Computed values

According to PBEsol, cubic perovskite LaAlO3 (+2.4% biaxial strain in the (001) plane, other dimensions held) has a mean distance to the nearest neighbour of 2.066 Å, a shortest distance from O to its first shell of neighbours of 1.886 Å and a longest distance from O to its first shell of neighbours of 1.931 Å. According to LDA, Al8 Ca1 Co2 Mg1 (Cmmm) (-1% biaxial strain in the (001) plane) has a volume of 16.7 Å³ per atom. When unstrained Bi2 O6 Sr1 (P-31m) is measured, the volume is 15.77 Å³/atom (diffraction). According to PBEsol, Bi2 O6 Sr1 (P-31m) (-1.5% uniaxial strain along [0001]) has a volume of 15.9 Å³ per atom. According to PBE+U, Bi2 Cr1 Mg1 O6 (R3) has a net moment of 0.20 μB per atom.